First-principles data

A Ga atom occupying a Ge lattice site in Sn2GeSi2 [C2/m, No. 12] (1 in every 6 substituted) was studied in PET-OMAD-S (machine-learned potential), where its substitution energy equals 0.17 eV.

Within DFT (PBEsol), LaTaO4 [Cmc21] is found to have a cell volume per atom of 13.5 Å^3/atom. Measurements on it find a volume of 13.63 Å³/atom (diffraction).

A Cd atom occupying an In lattice site (site 2 of 2) in In3Ga2N5 [I-4m2, No. 119] (1 in every 15 substituted) was studied in SevenNet-l3i5+D3(BJ) (machine-learned potential), where its substitution energy equals 1.43 eV.

Within N12, VMo3Ga2C2 [P3m1] is found to have a density of states N(E) averaged over approximately EF ± 0.4 eV of 0.631 states/eV per atom.

Within vdW-DF, rutile vanadium(IV) oxide [P4_2/mnm, No. 136] is found to have a density of states N(E) averaged over approximately EF ± 0.4 eV of 0.521 states/eV per atom, a near-EF spin polarization of 90.60 % and a maximum atom-resolved spin moment of 1.025 μ_B.

Within hybrid DFT (HSE06), a thin film exposing the (010) face of TaW3 (≈9-Å-thick layer, film plane {110} in the underlying cubic frame) is found to have a density of states N(E) averaged over approximately EF ± 0.2 eV of 0.544 states/eV per atom.

Ir4ZnSn7 [Amm2, No. 38] (middle impurity pair) was studied in r²SCAN+SOC (remark: doubtful: it includes the strain energy of another functional's geometry), where its pair association energy (negative favors association) equals 0.013 eV.

Within DFT (PBEsol), a Ge atom occupying an As lattice site in BaCu6As2 [P4/mmm, No. 123] (1 in every 8 substituted) is found to have a substitution energy of 0.66 eV.

Ga4Al4TeSe7 [P3m1, No. 156] was studied in DD-r²SCANH, where its theoretical max. energy gap near EF equals 1.811 eV and its theoretical gap between the highest occupied and lowest unoccupied levels equals 1.811 eV.

The (110) surface of Ti2GeSi3 [Pmm2] (9.0 Å film) was studied in optPBE-vdW (remark: doubtful: it includes the strain energy of another functional's geometry), where its specific surface energy equals 1.42 J/m^2.

Co2Pt [Pnma] was studied in DFT (r2SCAN), where its net magnetic moment μ equals 1.42 μ_B/atom.

Within rev-vdW-DF2, neutral Mn on the Zn site in Mn2ZnC [P6_3/mmc, No. 194] (32-atom supercell, elemental reference states) (remark: doubtful: it includes the strain energy of another functional's geometry) is found to have an E_form of 1.17 eV.

Within DFT (PBEsol), InCdBr3 [Pnma, No. 62] is found to have a lattice parameter along the a axis of 9.396 Å, a b lattice parameter of 4.070 Å, a unit-cell parameter c of 15.15 Å, a crystallographic density Dx of 5.355 g/cm3, a mean nearest-neighbour distance of 2.820 Å and a shortest interatomic distance d_min of 2.680 Å. When it is measured, a = 9.447, b = 4.105 Å (on the paper's own axes).

Within DFT (r2SCAN), MnFeHfSi2 [I-4m2, No. 119] (remark: doubtful: it includes the strain energy of another functional's geometry) is found to have an E_f of -0.51 eV per atom.

Within DFT (PBEsol), a neutral Y vacancy in Y3GaO [Pm-3m, No. 221] (40-atom supercell, elemental reference states) is found to have an E_form of 0.92 eV.

A Lu atom occupying a Sr lattice site in scheelite strontium tungsten oxide [I4_1/a, No. 88] (doped with 25% lutetium) was studied in DFT (PBEsol), where its total magnetic moment per cell equals 0.987 μ_B.